Compound; Space group; expt.; Theory; Bulk modulus K [GPa]
bismuthinite (Bi2S3); Pnma; bulk modulus 36.6 GPa; LDA; 46
tetragonal HoPO4; I41/amd, no. 141; bulk modulus 152 GPa (zircon, single crystal, 300 K, high-pressure single-crystal XRD); optB88-vdW; 152
CeCoIn5; P4/mmm; bulk modulus 72.8 GPa; PBEsol; 78
orthorhombic CsSCN; Pnma, no. 62; bulk modulus 13.2 GPa (adiabatic); vdW-DF2; 15
B2 MgAg; Pm-3m; bulk modulus 66.2 GPa (single crystal, 250 K, adiabatic); PET-OMAD, Reuss's bound at 300 K, on a structure that the potential relaxed and DFT didn't; 61
zircon DyVO4; -; bulk modulus 140 GPa (from the elastic constants); vdW-DF3-opt2; 141
cubic LaRu4P12; Im-3, no. 204; bulk modulus 170 GPa (synchrotron powder XRD in diamond anvil cell to 10 GPa); PBEsol, Reuss's bound at 300 K, on the crystal relaxed again in that; 173
cubic BaB6; Pm-3m, no. 221; -; r2SCAN+D4; 152